BaTa4O6 (P4/mmm, no. 123) by PBEsol => volume per atom 12.9 Å^3/atom
ordered Mo0.25W0.75S1.75Te0.25 (P3m1, no. 156) by r²SCAN+D3(BJ) => volume per atom 18.7 Å^3/atom
Fe2PdPt6 (C2/m, no. 12) by EAM (force field) => volume per atom 14.0 Å^3/atom
ordered InAs0.4P0.4Sb0.2 (P1, no. 1), P1 order with 44% unlike pairs by MACE-MPA-0 (machine-learned potential) => volume per atom 29.5 Å^3/atom
PdNiSn2 (P4mm, no. 99), +4.5% biaxial strain in the (001) plane by PBEsol => volume per atom 18.7 Å^3/atom
LaGa2 (P6/mmm, no. 191), -2.4% biaxial strain in the (11-20) plane by PET-MAD-S 1.6 (machine-learned potential) => volume per atom 22.8 Å^3/atom [lab value: unstrained LaGa2 (P6/mmm): volume = 23.71 Å³/atom (diffraction)]
Ti3NbCoAl5 (P4mm, no. 99), -2% uniaxial strain along [001] by PET-OMAD-S (machine-learned potential) => volume per atom 14.9 Å^3/atom
AuAg4In (Cmmm, no. 65) by HSE06 => volume per atom 18.3 Å^3/atom
SrHfSb2 (R-3m, no. 166) by PBEsol => volume per atom 28.8 Å^3/atom
TiSe2 (Pbcn) by rSCAN => volume per atom 22.1 Å^3/atom [lab value: TiSe2 (P-3m1): volume = 21.60 Å³/atom (diffraction)]
MgPt2Al (P4/mmm, no. 123), -0.5% uniaxial strain along [001] by PET-OMAD-S (machine-learned potential) => volume per atom 14.8 Å^3/atom
Sr2Au6In (Fm-3m, no. 225), at 1 GPa by r2SCAN => volume per atom 23.6 Å^3/atom
Au3Ag4Co2In3 (P3m1, no. 156) by SevenNet-l3i5 (machine-learned potential) => volume per atom 18.3 Å^3/atom
ordered Ga0.5In0.5B3N4 (Pmm2, no. 25), at 1 GPa by r²SCAN+rVV10 => volume per atom 10.1 Å^3/atom
Ni4Ag3 (I4/mmm) by PBEsol => volume per atom 13.1 Å^3/atom
VCu2 (Immm) by PBEsol => volume per atom 11.8 Å^3/atom
AlSiSb (P-3m1, no. 164) by MACE-MPA-0 (machine-learned potential) => volume per atom 26.6 Å^3/atom
MgB2GeO6 (R-3, no. 148) by PET-MAD-S 1.6 (machine-learned potential) => volume per atom 8.7 Å^3/atom
HfAlGe (Cmcm, no. 63), +0.75% biaxial strain in the (001) plane by PBEsol => volume per atom 17.6 Å^3/atom
MnFe6Ge (P-6m2, no. 187), +1.2% uniaxial strain along [11-20] by r2SCAN => volume per atom 12.2 Å^3/atom
RaAs2O6 (P-31m, no. 162) by PBEsol => volume per atom 14.1 Å^3/atom
MgTiCl6 (P3, no. 143) by HSE06 => volume per atom 25.0 Å^3/atom
CuSn2Te3 (Immm, no. 71), +2.4% uniaxial strain along [100] by PBEsol => volume per atom 26.8 Å^3/atom
α′-Ag3In (Pm-3m, no. 221) by LDA => volume per atom 17.0 Å^3/atom [lab value: volume = 17.79 Å³/atom (diffraction)]
MnCd2 (P4/mmm, no. 123) by PBEsol (remark: not the ground state) => volume per atom 21.1 Å^3/atom
Ni3AlAg2Cu9 (Cm, no. 8) by r2SCAN (remark: doubtful) => volume per atom 12.2 Å^3/atom
Fe7Ni (Cmmm, no. 65), +1.2% biaxial strain in the (001) plane by PET-OMat-S (machine-learned potential) => volume per atom 11.6 Å^3/atom
BaSi7P10 (P1, no. 1), +0.8% biaxial strain in the (001) plane by r2SCAN => volume per atom 20.9 Å^3/atom
SbNO2F6 (Cmmm, no. 65) by HSE06+D3 (remark: doubtful: two programs disagree under rev-vdW-DF2) => volume per atom 14.2 Å^3/atom
HfRuRhIn (P-43m, no. 215) by PBEsol => volume per atom 16.2 Å^3/atom
Cd4MnPd5 (P4/mmm), spins alternating (110) planes by HSE06 => volume per atom 16.8 Å^3/atom
Al4P3Bi (I-42m, no. 121) by r2SCAN => volume per atom 22.8 Å^3/atom